First-principles data

Within MACE-MPA-0 (machine-learned potential), Ti2PdZn in P4/mmm is found to have a volume of 15.7 Å³ per atom.
Within r2SCAN, Sr2TiPbO6 in P4/mmm is found to have a lowest optical phonon at the zone centre (negative if imaginary) of -243.2 cm⁻¹.
ordered Mg0.5Cd0.5Te in P-4m2 was studied in PBE0@PBE, where its calculated smallest direct gap equals 2.974 eV.
Within r2SCAN, FeSi-type RuSi in P213 is found to have a calculated smallest direct gap of 0.406 eV. When RuSi (P213) is measured, the band gap is 0.31 eV (activated resistivity).
Within r2SCAN, Nb3VO8 in Cmmm (uniaxially strained by +2.4% along [001]) is found to have a net magnetic moment of 0.33 μB per atom.
Within PBE, ordered Sc0.5Al0.5N in P3m1 is found to have a formation energy of -1.45 eV per atom.
Within HSE06, TiSi2O6 in C222 is found to have a calculated band gap of 5.96 eV.
Hg4SnSe4Te in R3m was studied in r2SCAN (remark: doubtful: it includes the strain energy of another functional's geometry), where its formation energy equals -0.16 eV per atom.